First-principles data

With GGA-PBEsol, we obtain for cubic WO3 (+1.6% biaxial strain in the (111) plane, other dimensions held) a strain energy per atom of 10.42 meV per atom and a mean in-plane stress σ∥ (positive = tensile) of 8.135 GPa. With GGA-PBEsol, we obtain for Al3As2Sb [P3m1] (-4.5% biaxial strain in the (11-20) plane) a cell volume per atom of 23.8 Å³ per atom. Calculations on Ta2TiC3 [P-3m1] (-1.2% uniaxial strain along [0001]) with rev-vdW-DF2 yield a DOS within ~0.2 eV of EF of 0.315 states/eV per atom. With GGA-PBE, we obtain for AgLiClBr [P4/mmm, tetragonal] (-2.4% biaxial strain in the (100) plane) (remark: doubtful) a lowest zone-centre optic mode frequency (negative when imaginary) of -114.6 cm^-1. With GGA-PBEsol, we obtain for CdMgTe2 [P3m1, trigonal] a theoretical density of 4.810 g/cm3, a nearest-neighbor distance averaged over all atoms of 2.796 Å, an a of 4.575 Å, a lattice parameter c of 7.463 Å and an average nearest-neighbor distance at the 4-coordinate Te site of 2.801 Å. Calculations on m-HfO2 (+1.2% biaxial strain in the (001) plane) with r2SCAN meta-GGA yield a cell volume per atom of 11.5 Å³ per atom. In the lab, unstrained HfO2 (P21/c) shows a volume of 11.53 Å³/atom (diffraction). With GFN1-xTB (tight binding), we obtain for In4PAs2Sb [Cm, monoclinic] (-2.25% biaxial strain in the (001) plane, other dimensions held) a strain energy per atom of 0.590 meV per atom and a mean in-plane stress σ∥ (positive = tensile) of 0.241 GPa. Calculations on MoNbS3Se [P3m1, trigonal] (at 1.5 GPa) with GFN1-xTB (tight binding) (remark: doubtful: it relaxed to a cell whose proportions differ from the given one's by over 8%) yield a DOS within ~0.2 eV of EF of 0.742 states/eV per atom.